Computed values

rhombohedral As$_{4}$Se$_{3}$ (R$\bar{3}$m) by rev-vdW-DF2 => energy of formation -0.09 eV per atom
tetragonal Lu$_{2}$Ni$_{8}$ZnAu (P$\bar{4}$m2) by N12 => energy of formation -0.40 eV per atom
IrSn2 (Fm-3m) by PBEsol => energy of formation -0.31 eV per atom
tetragonal PdRu$_{8}$ (I4/mmm) by HSE06 => energy of formation 0.16 eV per atom
hexagonal Ti$_{3}$Al (P6$_{3}$/mmc) by r²SCAN-L => energy of formation -0.30 eV per atom [experimental value: formation enthalpy -100 kJ/mol]
monoclinic Ti$_{2}$Nb$_{4}$Ni$_{9}$ (Cm) by MACE-MPA-0 (machine-learned potential) => energy of formation -0.20 eV per atom
orthorhombic CaCoRh$_{4}$P$_{2}$ (Immm) by HSE06 (remark: doubtful: it includes the strain energy of another functional's geometry) => energy of formation -0.75 eV per atom
cubic BaSrAgBi (F$\bar{4}$3m) by r²SCAN+rVV10 => energy of formation -0.74 eV per atom
tetragonal Y$_{4}$AlSb$_{5}$ (I4/m) by PET-OMAD-S (machine-learned potential) => energy of formation -0.87 eV per atom
tetragonal BeAg2GeS4 (I-42m, #121) by MS2 (remark: doubtful: it includes the strain energy of another functional's geometry) => energy of formation -0.40 eV per atom
tetragonal Tl$_{2}$AsBi (I$\bar{4}$2d) by LDA (remark: doubtful: it includes the strain energy of another functional's geometry) => energy of formation 0.21 eV per atom
CaTlInPbI6 (R3) by PET-OMat-S (machine-learned potential) => energy of formation -1.02 eV per atom
NbSnPt2S8 (C2/m) by r²SCAN+rVV10 => energy of formation -0.68 eV per atom
tetragonal MnRh$_{2}$Ga$_{4}$ (P4/mmm) by BEEF-vdW => energy of formation -0.43 eV per atom
rhombohedral ordered Cd$_{0.875}$Mg$_{0.125}$Se$_{0.125}$Te$_{0.875}$ (R3m) by r2SCAN => energy of formation -0.64 eV per atom
Fe5B2Si (I4/mcm) by SevenNet-l3i5 (machine-learned potential) => energy of formation -0.43 eV per atom